K2Re3S6 (C2/c): calculated and measured properties

Volume: calculated: r2SCAN 21.94 Å³/atom; r2SCAN+rVV10 21.4 Å³/atom | lab: 21.43 Å³/atom (diffraction)